Simulation summary

DFT-HSE06 gives Ba5Cd [No. 12] a frequency of the lowest Γ-point optical mode (negative values denote imaginary frequencies) of 32.92 1/cm.
r²SCAN+D3(BJ)-ATM predicts that C2H2BClF3N [P-1] (at 1 GPa) has a calculated Eg^dir of 5.033 eV.
PBEsol+D3(BJ) gives Sr2CdAsSb [No. 36] (remark: doubtful: it includes the strain energy of another functional's geometry) a formation enthalpy of -0.97 eV atom⁻¹.
PBE0 gives BaFeSeO6 [No. 5] (moments alternating up-down-up-down) a maximum spin magnetic moment on a single atom of 1.891 μB and a relative energy ΔE (FM start = 0) of 5.192 meV per Fe atom.
DFT-PBEsol gives Mn2FeAl3 [P4/mmm] a formation enthalpy of -0.29 eV atom⁻¹.
GFN1-xTB (tight binding) gives MoCo3Si4 [No. 146] (-0.5% (0001) biaxial strain) a volume of 13.0 Å³/atom.
DFT-r2SCAN predicts that Fe4Pd3Ni [No. 139] has an average DOS within approximately ±0.2 eV of the Fermi level of 0.574 states/eV per atom, a spin polarisation in the vicinity of the Fermi level of -55.45 % and a maximum spin magnetic moment on a single atom of 3.088 μB.
DFT-HSE06 predicts that anti-La2O3-type Mg3N2 (-3% (11-20) biaxial strain) has a calculated energy band gap of 3.05 eV. Experimentally, unstrained Mg3N2 (Ia-3) has a band gap of 2.8 eV.